First-principles data

Mn2PtNi5 (Pmmm); PET-OMat-S (machine-learned potential); cell volume per atom 11.9 Å³ per atom
hexagonal ZrMoN2 (P-6m2); DFT (PBEsol); cell volume per atom 10.7 Å³ per atom
trigonal GaAlN2 (P3m1); r2SCAN meta-GGA; cell volume per atom 10.9 Å³ per atom
cubic cadmium monoxide (CdO) (Fm-3m); LDA+U; cell volume per atom 12.4 Å³ per atom; vs experiment: volume = 12.95 Å³/atom (diffraction)
rhombohedral GeSn6C7 (R3m); rev-vdW-DF2; cell volume per atom 15.9 Å³ per atom
cubic BaCaTiZrO6 (F-43m); TPSS; cell volume per atom 13.3 Å³ per atom
rhombohedral yttrium monoaluminate (YAlO3) (R32), +1% biaxial strain in the (0001) plane; r2SCAN meta-GGA; cell volume per atom 11.5 Å³ per atom; vs experiment: unstrained YAlO3 (P63/mmc): volume = 12.34 Å³/atom (diffraction)
orthorhombic HfV6In6 (Cmmm); DFT (PBE); cell volume per atom 18.6 Å³ per atom
trigonal Ga3AlN4 (P3m1), -0.5% biaxial strain in the (0001) plane; PET-OMat-S (machine-learned potential); cell volume per atom 11.4 Å³ per atom
Ti4C3N (Pm-3m); PET-MAD-S 1.6 (machine-learned potential); cell volume per atom 10.1 Å³ per atom
trigonal VSn2S6 (P-3m1), -1% uniaxial strain along [11-20]; PBE+D3(BJ); cell volume per atom 20.5 Å³ per atom
monoclinic WMo3N2 (C2/m); r²SCAN+rVV10; cell volume per atom 12.0 Å³ per atom